First-principles data

Crystal & Symmetry & expt. & Method & Remark & Bulk modulus B [GPa] \\
\hline
tetragonal LuLaCa$_{2}$ & P4mm & - & PBEsol & - & 25 \\
NaAgTe & P63/mmc & - & SevenNet-l3i5 (machine-learned potential) & - & 30 \\
tetragonal Ag$_{2}$MgGeS$_{4}$ & P$\bar{4}$2m & - & PET-OMAD-S (machine-learned potential) & - & 62 \\
rhombohedral WCu$_{2}$Br$_{6}$ & R$\bar{3}$ & - & rVV10 & - & 24 \\
orthorhombic Be$_{3}$CdSeTe$_{3}$ & Amm2 & - & PBEsol+D3(BJ) & - & 62 \\
L12 Cu3Al & Pm-3m & - & r²SCAN & - & 149 \\
NbIr2Ga & I4/mmm & - & MACE-MPA-0 (machine-learned potential) & - & 246 \\
trigonal Ga$_{2}$InAs$_{2}$Sb & P3m1 & - & PBEsol & - & 55 \\
δ-WN & P-6m2 & bulk modulus 342 GPa (powder, hydrostatic volume compression) & r²SCAN & - & 401 \\
hexagonal MoTa$_{5}$N$_{6}$ & P$\bar{6}$2m & - & PBEsol & - & 364 \\
Ga2S2Se & I41md & - & PBEsol & - & 29 \\
tetragonal Ga$_{2}$ZnHf & P4/mmm & - & PBEsol & - & 116 \\
In2Ga2SeS2Te & Cm & - & HSE06+D3(BJ) & - & 35 \\
trigonal GaSnAgF$_{6}$ & P3 & - & rVV10 & - & 29 \\
tetragonal Pt$_{2}$IrTi & P4/mmm & - & PBEsol & - & 289 \\
orthorhombic ZnIrY & Cmcm & - & PET-OMAD-S (machine-learned potential) & - & 120 \\
rhombohedral AlGa$_{3}$As$_{3}$Sb & R3m & - & PBEsol & - & 64 \\
orthorhombic Mg$_{3}$Sr$_{3}$N$_{2}$Sb$_{2}$ & Fmmm & - & PET-OMat-S+D3(BJ) (machine-learned potential) & - & 62 \\
triclinic MgLiSc$_{4}$ & P$\bar{1}$ & - & PBEsol & - & 47 \\
VMoS2Se2 & P-6m2 & - & rVV10 & - & 50 \\
orthorhombic TiHf$_{3}$CN$_{3}$ & Pmmm & - & PBEsol & - & 279 \\
Ba4SbAs & P4/mmm & - & PBEsol & - & 27 \\
trigonal Sn$_{2}$Ag$_{2}$LaSr & P$\bar{3}$m1 & - & HSE06 & - & 47 \\
hexagonal Cu$_{3}$Ir$_{2}$Pt & P$\bar{6}$m2 & - & PBEsol & - & 253 \\
hexagonal NbTi$_{2}$Ge$_{3}$ & P$\bar{6}$m2 & - & PBEsol & - & 143 \\
orthorhombic Y$_{4}$AsBi$_{3}$ & Cmmm & - & PBEsol & - & 65 \\
monoclinic VTa$_{2}$HfC$_{2}$ & Pm & - & PET-OMAD-S (machine-learned potential) & doubtful: the cell is unstable against strain in DFT & 197 \\
tetragonal Zn$_{2}$HgMgTe$_{4}$ & I$\bar{4}$2m & - & SevenNet-0 (machine-learned potential) & - & 39 \\
rhombohedral BiInK$_{2}$Cl$_{6}$ & R3 & - & SevenNet-l3i5 (machine-learned potential) & - & 14 \\
rhombohedral Cu$_{3}$CoNiTa & R3m & - & PBEsol & - & 216 \\
rhombohedral HgBe$_{3}$S$_{3}$Se & R3m & - & PBEsol & - & 78 \\
orthorhombic OsRe & Pmma & - & PBEsol & - & 426 \\